HSE predicts that monoclinic Al$_{2}$Si$_{8}$C$_{9}$O (P2$_{1}$) has a theoretical least direct gap of 3.31 eV.
r²SCAN predicts that tetragonal SrBeSiO$_{4}$ (P4$_{1}$22) has a theoretical least direct gap of 5.17 eV.
r²SCAN gives tetragonal RaNdFe$_{2}$O$_{5}$ (P4/mmm) (remark: 4f levels left out) a theoretical least direct gap of 0.58 eV.
HSE predicts that orthorhombic Ba$_{2}$TiSnO$_{6}$ (Amm2) has a theoretical least direct gap of 4.23 eV and a theoretical band gap with spin-orbit coupling of 3.81 eV.
HSE predicts that orthorhombic Zr$_{9}$O$_{10}$ (Amm2) has a theoretical least direct gap of 0.74 eV.
HSE predicts that orthorhombic Mg$_{3}$Zn$_{3}$In$_{2}$N$_{2}$S$_{6}$ (Pca2$_{1}$) has a theoretical least direct gap of 1.66 eV and a theoretical band gap with spin-orbit coupling of 1.65 eV.
HSE predicts that tetragonal BaCdPF (P4/nmm) has a theoretical least direct gap of 1.86 eV and a theoretical band gap with spin-orbit coupling of 1.83 eV.
HSE predicts that monoclinic CaCo$_{2}$O$_{4}$ (P2$_{1}$/m) has a theoretical least direct gap of 4.17 eV.
HSE predicts that indium vanadate-I has a theoretical least direct gap of 4.66 eV.
HSE gives tetragonal Pb$_{3}$Cd$_{4}$Te$_{5}$F$_{4}$ (P-4m2) a theoretical least direct gap of 1.95 eV and a theoretical band gap with spin-orbit coupling of 1.38 eV.
HSE predicts that triclinic Ca$_{4}$Hf$_{3}$GeO$_{12}$ (P-1) has a theoretical least direct gap of 5.89 eV and a theoretical band gap with spin-orbit coupling of 5.83 eV.
HSE gives Hf2ZrO3 (P-62m) a theoretical least direct gap of 0.64 eV.
r²SCAN gives Mg2Zn3Si2O8(O2) (C2221) a theoretical least direct gap of 2.68 eV.
Measurements on KTaO3 (Pm-3m) find a smallest direct gap of 4.35 eV (single crystal, spectroscopic ellipsometry). r²SCAN predicts that KTaO3 (Fd-3m) has a theoretical least direct gap of 4.16 eV.
HSE predicts that trigonal Al$_{5}$MoO$_{9}$ (P-3) has a theoretical least direct gap of 3.19 eV.
r²SCAN predicts that cubic MgS$_{2}$ (Pa-3) has a theoretical least direct gap of 2.92 eV.
HSE gives germanium a theoretical least direct gap of 0.77 eV.
HSE predicts that monoclinic La$_{2}$Y$_{2}$O$_{5}$(O$_{2}$) (C2/m) has a theoretical least direct gap of 5.27 eV and a theoretical band gap with spin-orbit coupling of 5.27 eV.
GGA-PBEsol gives CaCu2O4 (I41/a) a theoretical least direct gap of 0.76 eV.
HSE gives cubic Bi$_{2}$Cd$_{2}$O$_{7}$ (Fd-3m) a theoretical least direct gap of 0.44 eV, a theoretical band gap with spin-orbit coupling of 0.42 eV, a density of 8.30 g/cm³ and an energy above competing phases of 63 meV/atom.
r²SCAN predicts that monoclinic Li$_{3}$Zn$_{2}$Be$_{8}$B$_{3}$O$_{16}$ (Pc) has a theoretical least direct gap of 5.98 eV.
HSE predicts that orthorhombic Mg$_{3}$Zn$_{2}$In$_{5}$N$_{5}$S$_{5}$ (Pmc2$_{1}$) has a theoretical least direct gap of 1.52 eV and a theoretical band gap with spin-orbit coupling of 1.52 eV.
r²SCAN gives Ta5(NH2)N8 (C2/m) a theoretical least direct gap of 1.88 eV.
HSE gives orthorhombic Tl$_{2}$SrO$_{4}$ (Pnma) a theoretical least direct gap of 1.19 eV.
HSE gives tetragonal HgZnSnO$_{4}$ (P4$_{1}$22) a theoretical least direct gap of 1.81 eV and a theoretical band gap with spin-orbit coupling of 1.76 eV.
In experiments on LaGaO3 (Pnma), the band gap is 4.4 eV (orthorhombic perovskite). HSE predicts that orthorhombic LaGaO3 (Pnma) has a theoretical least direct gap of 5.51 eV and a theoretical band gap with spin-orbit coupling of 5.42 eV.
HSE gives tetragonal barium orthotitanate (I4/mmm) a theoretical least direct gap of 3.47 eV.
HSE predicts that monoclinic HgGe$_{2}$O$_{5}$ (C2/c) has a theoretical least direct gap of 2.97 eV and a theoretical band gap with spin-orbit coupling of 2.57 eV.
GGA-PBEsol predicts that orthorhombic LiGa$_{2}$VN$_{4}$ (Pmn2$_{1}$) has a theoretical least direct gap of 2.20 eV.
PBE0 predicts that NH4NaLi2Lu3Be2F17 (R3) has a theoretical least direct gap of 9.44 eV, a density of 4.38 g/cm³ and an energy above competing phases of 69 meV/atom.
HSE predicts that orthorhombic Zn$_{3}$Mn$_{2}$O$_{5}$ (Cmc2$_{1}$) has a theoretical least direct gap of 1.78 eV.
HSE predicts that CdGeN2 (Pna21) has a theoretical least direct gap of 2.26 eV and a theoretical band gap with spin-orbit coupling of 2.26 eV.